DFT results

With MS1, we obtain for a film with its surfaces parallel to the (100) planes of CsBi2F7 (about 7 Å thick (on the ordered crystal's own axes), with Br for the outermost F) an electron affinity of 3.72 eV. With DFT-LDA, we obtain for Ba substituting for K (site 2 of 3) in K3WO3F3 in R3 (1 in 12) (remark: doubtful: it includes the strain energy of another functional's geometry) an energy of substitution of -0.37 eV. Calculations on Pt7Al in Fm-3m with r2SCAN+SOC yield an electronic DOS in a window of about ±0.4 eV centered on the Fermi energy of 0.902 states/eV per atom. Calculations on a nitrogen dopant on a sulfur site (site 3 of 3) in Sc8Se3S4 in C2/m (1 in 8) with HSE06 hybrid DFT yield an energy of substitution of 0.83 eV. With M05, we obtain for a copper dopant on a zinc site in ZnO2 in Pa-3 (1 in 16) (remark: doubtful) a calculated largest energy gap near the Fermi level of 3.280 eV and a calculated HOMO-LUMO gap of 3.280 eV. As measured, ZnO2 (Pa-3) has a band gap of 4.5 eV (nanostructure, optical measurement). With AM05, we obtain for a neutral aluminum-on-iridium antisite defect in Ti2IrNiCu2Al2 in P-4m2 (32-atom cell) an electronic DOS in a window of about ±0.4 eV centered on the Fermi energy of 0.505 states/eV per atom. Calculations on Nb substituting for V in SrVSi2O7 in P21/m (1 in 4) with MS0 yield a largest local spin magnetic moment μ_spin of 1.043 Bohr magnetons. With r2SCAN meta-GGA, we obtain for a platinum dopant on a nickel site (site 2 of 4) in Sc3Ni7P4 in C2/m (1 in 14) a cell length a of 13.95 Å, a unit cell dimension b of 3.676 Å, a cell length c of 8.602 Å, an average distance from the dopant site to its 3 nearest neighbors of 2.421 Å and a relative change in volume per atom of 1.706 %.